| compound | symmetry | system | theory | remark | volume per atom [Å³/atom] | experimental value |
|---|---|---|---|---|---|---|
| tetragonal CaSrTi₂O₆ | P4mm | - | r2SCAN | - | 12 | - |
| orthorhombic ZrTiNbN₃ | Imm2 | uniaxial [100] strain of -2.25% | PET-OMAD-S (machine-learned potential) | - | 10 | - |
| rock-salt BaSe | Fm3̄m | - | PBEsol | - | 35 | volume = 35.94 Å³/atom (diffraction) |
| B1 ScN | - | - | optB88-vdW | - | 11 | volume = 10.94 Å³/atom (diffraction) |
| rhombohedral CuAlOSe | R3m | - | PBE | - | 16 | - |
| tetragonal Mn₆ZnGeC₂ | P4/mmm | uniaxial [001] strain of +1.5% | LDA | - | 10 | - |
| BiSbSeTe2 | Imm2 | +0.75% uniaxial strain along [100] | PET-OMAD-S (machine-learned potential) | - | 30 | - |
| rhombohedral ScTe₂Sb₃Se | R3m | - | PET-OMat-S (machine-learned potential) | doubtful: it relaxed to a cell whose proportions differ from the given one's by over 8% | 29 | - |
| orthorhombic AlGa₂Sb₃ | Imm2 | pressurized to 8 GPa | PBEsol | - | 26 | - |
| orthorhombic TiNbGe₄ | F222 | -1.5% (001) biaxial strain | PBE | - | 16 | - |
| orthorhombic Fe₂PdZn | Pmm2 | - | PBE | - | 16 | - |
| monoclinic Hf₂Zr₅CN₆ | Cm | -1.2% (001) biaxial strain | PBEsol | - | 12 | - |